DFT (PBEsol) predicts that BaRu2BiP (I4mm) has a mean atomic volume of 22.4 Å^3/atom.
BEEF-vdW predicts that PdZn4 (Immm) (at the lattice parameters of PdCu4) has a N(E) within ~0.2 eV of EF of 0.288 states/eV per atom.
SG4 gives MoNb2C (Cmcm) (on the lattice of MoCr2C) a N(E) within ~0.2 eV of EF of 0.444 states/eV per atom.
HSE06@PBE gives rutile-type ZrO2 a theoretical bandgap energy of 5.57 eV. In the lab, ZrO2 (phase not stated) shows a band gap of 5.8 eV (indirect).
DFT (PBEsol) predicts that HfTaGaC (P-3m1) has an optical reflectivity at a wavelength of 589 nm of 48.74 %, an index of refraction n for 589 nm light of 3.539, a k (589 nm) of 2.648, an index of refraction n for 193 nm light of 2.049 and a k (193 nm) of 2.174.
PET-MAD-S 1.6+D3(BJ) (machine-learned potential) predicts that C6H4F4Br2As2 (P-1) has a bulk modulus of 6 GPa.
HSE06 hybrid DFT gives wurtzite CdS (P63mc) (+0.5% uniaxial strain along [1-100]) a mean atomic volume of 25.6 Å^3/atom. As measured, unstrained CdS (P63mc) has a volume of 25.12 Å³/atom (diffraction).
HSE06+D3(BJ) gives C6H2F4 (P21/c) a theoretical direct gap Eg,dir of 5.315 eV.
HSE06 hybrid DFT gives MgCu2In2S5 (Cm) (remark: doubtful: it includes the strain energy of another functional's geometry) an E − E(Cm ordering) of 62.87 meV per atom.
PET-MAD-S 1.6 (machine-learned potential) predicts that MgLaAgSi2 (I-4m2) has a bulk modulus of 74 GPa.
B1WC predicts that MgZnPbTiO6 (R3) has a theoretical direct gap Eg,dir of 3.314 eV.
r2SCAN meta-GGA gives Sr2Rh2Pt (Immm) (at the lattice parameters of Sr2Rh2Ni) a N(E) within ~0.2 eV of EF of 0.775 states/eV per atom.
HSE06+D3 predicts that C4O2Se4 (P21/c) (+0.75% equibiaxial strain in (010)) has a theoretical direct gap Eg,dir of 3.550 eV, a reciprocal of the direction-averaged inverse hole effective mass of 3.773 m_0, a strain energy Es of 0.097 meV per atom and an average of the two in-plane principal stresses (tension taken as positive) of 0.207 GPa.
DFT (PBEsol) predicts that AgCu2Al5 (Cm) has a mean atomic volume of 14.7 Å^3/atom.
DFT (PBEsol) gives CeFe2Ga3 (P6/mmm) (remark: doubtful) a mean atomic volume of 15.7 Å^3/atom.
HSE06 hybrid DFT gives HfIr (Pm-3m) (on the lattice of TiIr) a theoretical bandgap energy of 0.00 eV.
DFT-LDA predicts that GeSb4S7 (P-3m1) has an electron effective mass m* of 0.21 m_0.
r2SCAN meta-GGA predicts that Ta4VWMn2 (P4/mmm) (+3% biaxial strain in the (001) plane) has a mean atomic volume of 15.8 Å^3/atom.
r²SCAN+D3(BJ) gives NbVBr6 (P-31m) a mean atomic volume of 28.7 Å^3/atom.
rVV10+SOC predicts that beta-O has a magnetic moment per atom of 1.00 Bohr magnetons per atom.
PET-MAD-S 1.6 (machine-learned potential) predicts that WPd (P4/nmm) (remark: without LO-TO splitting) has a top zone-centre optical mode of 186 cm-1.
r2SCAN meta-GGA predicts that Mo2ReSnS8 (Amm2) has a theoretical bandgap energy of 0.00 eV.
HSE06+D3 predicts that C6Cl6 (P21/c) has a theoretical bandgap energy of 4.65 eV.
BEEF-vdW predicts that NbMo2CrN4 (P3m1) (P3m1 order with 4% unlike pairs) has a mean atomic volume of 9.9 Å^3/atom.